First-principles data

At the r2SCAN level, monoclinic ordered Ag4Al0.5Ga2.5 in #6 shows a V/N of 17 Å³/atom. At the MACE-MPA-0 (machine-learned potential) level, NaSO2 in P2/c shows a V/N of 16 Å³/atom. Experimentally, it has a volume of 15.05 Å³/atom (diffraction). At the HSE06 level, Hf6GaBi2 in P-62m shows a V/N of 22 Å³/atom. According to HSE06, orthorhombic ordered KTa0.5Nb0.5O3 in #44 has a V/N of 13 Å³/atom. According to PBEsol, tetragonal Sc2Zn2Al in #127 has a V/N of 18 Å³/atom. At the r2SCAN+D3(BJ) level, trigonal Al4Se3SCl4 in #156 shows a V/N of 25 Å³/atom. According to PBEsol, cubic CrMnRuAs in #216 (remark: doubtful) has a V/N of 13 Å³/atom. At the PET-OMat-S (machine-learned potential) level, trigonal Ba3Hf2MnO9 in #164 shows a V/N of 14 Å³/atom. At the PBEsol level, tetragonal Ti5Pd in #123 shows a V/N of 16 Å³/atom. According to optPBE-vdW, orthorhombic Pd7PtSn in #42 has a V/N of 16 Å³/atom. At the r2SCAN level, monoclinic LaInZnTe2Se in #6 shows a V/N of 35 Å³/atom. At the MACE-MPA-0+D3(BJ) (machine-learned potential) level, VOF2 in Imm2 (remark: doubtful: it relaxed to a cell whose proportions differ from the given one's by over 8%) shows a V/N of 14 Å³/atom.